Calculated properties

CdZnW2O8 in P2 was studied in PET-OMat-S (machine-learned potential), where its volume equals 12.4 Å³ per atom.
Mg4TiSnO8 in F-43m was studied in GGA-PBEsol, where its volume equals 10.9 Å³ per atom.
Within r²SCAN, B2 CoAl in Pm-3m is found to have a volume of 11.2 Å³ per atom.
Sr2AlBiO6 in Fm-3m (external pressure of 9 GPa) was studied in r²SCAN, where its volume equals 11.9 Å³ per atom.
Zr2NbN3 in Immm was studied in GGA-PBE, where its volume equals 11.7 Å³ per atom.
In4TeSe2S in P3m1 was studied in PET-MAD-S 1.6+D3(BJ) (machine-learned potential), where its volume equals 30.0 Å³ per atom.
B2 RuAl in Pm-3m (+0.8% uniaxial strain along [001]) was studied in PET-MAD-S 1.6 (machine-learned potential), where its volume equals 13.3 Å³ per atom. Experimentally, unstrained RuAl (Pm-3m) has a volume of 13.39 Å³/atom (diffraction).
Within PET-OMAD-S (machine-learned potential), ZrNiGe2 in Pmn2_1 is found to have a volume of 15.8 Å³ per atom.
Within PBE+D3(BJ), ZnBi2TiO6 in P4mm is found to have a volume of 13.6 Å³ per atom.
Within MACE-MPA-0+D3(BJ) (machine-learned potential), MnSe in Cmc2_1 (uniaxially strained by +2% along [010]) is found to have a volume of 25.5 Å³ per atom. As measured, unstrained MnSe (P63mc) has a volume of 24.70 Å³/atom (diffraction).
Within GGA-PBEsol, Nb4BCO2 in P-3m1 is found to have a volume of 11.4 Å³ per atom.
SrTiO3 in Amm2 (+1% biaxial strain in the (010) plane) was studied in r²SCAN, where its volume equals 12.2 Å³ per atom. When unstrained SrTiO3 (Pm-3m) is measured, the volume is 11.85 Å³/atom (diffraction).
Cs2HgO2 in I4/mmm (+2% biaxial strain in the (001) plane) was studied in PET-MAD-S 1.6 (machine-learned potential), where its volume equals 29.2 Å³ per atom. Experimentally, unstrained Cs2HgO2 (I4/mmm) has a volume of 27.46 Å³/atom (diffraction).
hexagonal La2O3 was studied in GGA-PBE, where its volume equals 16.8 Å³ per atom. Measurements on La2O3 (Ia-3) find a volume of 18.62 Å³/atom (diffraction).
Within PET-OMat-S (machine-learned potential), AlWNb in Imm2 (external pressure of 16 GPa) is found to have a volume of 15.5 Å³ per atom.
Within PET-OMat-S (machine-learned potential), Ta3CN2 in Amm2 is found to have a volume of 11.8 Å³ per atom.
Within PET-OMat-S (machine-learned potential), BaZrS3 in P6_3/mmc is found to have a volume of 26.0 Å³ per atom.
Ga3ScO6 in R-3 (R-3 atomic arrangement with 29% mixed pairs) was studied in r²SCAN+D3(BJ), where its volume equals 10.1 Å³ per atom.
LiAgSe in P4/nmm (-2% biaxial strain parallel to (001)) was studied in GGA-PBE, where its volume equals 18.0 Å³ per atom.
Within PET-OMat-S (machine-learned potential), HfTiSi2 in Pmm2 is found to have a volume of 16.7 Å³ per atom.
Within GGA-PBEsol, Ta3Al3C5 in P6_3/mmc is found to have a volume of 11.0 Å³ per atom.
ScNbO4 in P2_1 was studied in GGA-PBEsol, where its volume equals 10.8 Å³ per atom.
Zr2S2SeTe in P3m1 was studied in PBE+D3(BJ) (remark: doubtful), where its volume equals 24.0 Å³ per atom.
hexagonal WSi2 in P6222 (+1% biaxial strain in the (11-20) plane) was studied in GGA-PBEsol, where its volume equals 13.5 Å³ per atom. Experimentally, unstrained WSi2 (I4/mmm) has a volume of 13.48 Å³/atom (diffraction).
wurtzite GaAs in P63mc (-0.75% uniaxial strain along [0001]) was studied in GGA-PBE, where its volume equals 23.9 Å³ per atom. In experiments on unstrained GaAs (F-43m), the volume is 22.59 Å³/atom (diffraction).
MnNi2Al in Fm-3m (uniaxially strained by -1.5% along [001]) was studied in SevenNet-0 (machine-learned potential), where its volume equals 12.1 Å³ per atom.
TiNbC2 in R-3m was studied in GGA-PBEsol, where its volume equals 10.5 Å³ per atom.
Co3NiSi8 in I4/mmm (+1.5% biaxial strain parallel to (001)) was studied in GGA-PBEsol, where its volume equals 12.8 Å³ per atom.
Sr2HfZrO6 in Fm-3m (at 10 GPa) was studied in PET-OMAD-S+D3(BJ) (machine-learned potential), where its volume equals 13.0 Å³ per atom.
rock-salt LaSb in Fm-3m was studied in vdW-DF2, where its volume equals 38.2 Å³ per atom. In the lab, LaSb (Fm-3m) shows a volume of 34.17 Å³/atom (diffraction).
Within GGA-PBEsol, rock-salt MgS in Fm-3m is found to have a volume of 17.4 Å³ per atom. Experiment gives it a volume of 17.61 Å³/atom (diffraction).
Within r²SCAN, GaB2As3 in P3m1 is found to have a volume of 16.5 Å³ per atom.